Computed values

AgMgZnGaS₄ (I-4) was studied in HSE, where its electron effective mass equals 0.22 m_e.

Within r²SCAN, MoWSi2C4 (P3m1) is found to have a volume of 11.5 Å³/atom.

ordered Al₀.₂₅In₀.₇₅P₀.₇₅Sb₀.₂₅ (Pm) was studied in r²SCAN, where its highest zone-centre vibration of the computed cell equals 417.2 cm⁻¹ and its energy of mixing from In4P3Sb and Al4P3Sb in the Pmm2 structure equals 6.801 meV/atom.

CdBiO₂I (I4mm) was studied in HSE, where its volume equals 21.0 Å³/atom.

Within HSE, Nb₂Ru₃Al (Cmmm) is found to have a density of states within about 0.2 eV of the Fermi level of 0.328 states/eV per atom.

Within GGA-PBEsol, Ba2Au (P-3m1) is found to have a volume of 47.1 Å³/atom.

Within rVV10, WReS3Se (P3m1) is found to have an elastic constant C33 of 54.31 GPa, an elastic constant C44 of 12.79 GPa and a Poisson's ratio (Hill average) of 0.250.

NbZrTi2N4 (Pmm2) was studied in GGA-PBEsol, where its volume equals 10.2 Å³/atom.

Within HSEsol, SrAlF6 (Fm-3m) is found to have a density of states within about 0.2 eV of the Fermi level of 1.467 states/eV per atom.

V2Cr2Mo (Amm2) was studied in MACE-MPA-0 (machine-learned potential), where its shear modulus (Hill average) equals 87.67 GPa, its Young's modulus (Hill average) equals 236.6 GPa, its highest zone-centre vibration of the computed cell equals 311.9 cm⁻¹, its energy of mixing from V2Cr3 and V2Mo3 in the I4/mmm structure equals 33.27 meV/atom, its Poisson's ratio (Hill average) equals 0.349 and its longitudinal speed of sound in a polycrystal equals 7.066 km/s.

Lu₃O₄Br (P4/mmm) (on the lattice of La3O4Br) was studied in DD-r²SCANH, where its computed band gap equals 4.38 eV.

Within SevenNet-l3i5 (machine-learned potential), Na₄OBrI (I4mm) is found to have an elastic constant C44 of 9.20 GPa, a Poisson's ratio (Hill average) of 0.266, a longitudinal speed of sound in a polycrystal of 3.418 km/s, a transverse speed of sound in a polycrystal of 1.931 km/s and an elastic Debye temperature of 221.4 K.

ordered Hf₁.₅Zr₀.₅CN (Cmmm) was studied in mBEEF (remark: doubtful: it includes the strain energy of another functional's geometry), where its formation energy equals -1.51 eV/atom.

Within GGA-PBEsol, MgZr₃Pt₂AgAl₂ (Amm2) is found to have a volume of 18.1 Å³/atom.

Within LDA, ordered GeS₀.₅Te₁.₅ (Cm) (+1.6% biaxial strain in the (001) plane) (remark: doubtful: a label or description may not fit the structure that was computed; without LO-TO splitting) is found to have a highest zone-center phonon of 367 cm-1.

When unstrained BeH2 (Ibam) is measured, the volume is 8.09 Å³/atom (diffraction). BeH2 (I-42d) (-3.6% uniaxial strain along [100]) was studied in BEEF-vdW, where its volume equals 8.4 Å³/atom.